SevenNet-0+D3(BJ) (machine-learned potential) run on orthorhombic GeSi2O6 (C222, #21), P = 12 GPa finished: average volume per atom = 13.3 Å^3/atom
GFN1-xTB (tight binding) run on trigonal SnSi5C6 (P3m1, #156), (0001) biaxial strain, ε = -1.6% finished: average volume per atom = 11.3 Å^3/atom
PET-OMat-S (machine-learned potential) run on orthorhombic RuWO5 (ruthenium tungsten oxide) (Amm2, #38) finished: average volume per atom = 13.4 Å^3/atom
PBEsol run on cubic niobium mononitride (NbN) (Fm-3m, #225) finished: average volume per atom = 10.5 Å^3/atom [experiment: volume 10.57 Å³/atom (diffraction)]
PBEsol run on tetragonal Ba4BiAsSb2O12 (I4/mmm, #139), under uniaxial strain of +2% in the [001] direction finished: average volume per atom = 14.9 Å^3/atom
PBE run on β′-CuZn, P = 2.5 GPa finished: average volume per atom = 12.7 Å^3/atom [experiment: CuZn (Pm-3m) at ambient pressure: volume 12.77 Å³/atom (diffraction)]
r²SCAN+rVV10 run on hexagonal SnMgSe2 (tin magnesium selenide) (P-6m2, #187) finished: average volume per atom = 32.7 Å^3/atom
PBE run on tetragonal LaTiO2S (P4/mmm, #123) finished: average volume per atom = 15.3 Å^3/atom
PBE run on orthorhombic Ti-Mo compound TiMo2 (Fmmm, #69) finished: average volume per atom = 15.9 Å^3/atom
SevenNet-0+D3(BJ) (machine-learned potential) run on rhombohedral Ga5PAs4 (R3m, #160) finished: average volume per atom = 22.3 Å^3/atom
r2SCAN run on trigonal HgZnSe2 (mercury zinc selenide) (P3m1, #156) finished: average volume per atom = 26.0 Å^3/atom
Stillinger-Weber (force field) run on monoclinic Cd3HgSe4 (cadmium mercury selenide) (Cm, #8) finished: average volume per atom = 27.8 Å^3/atom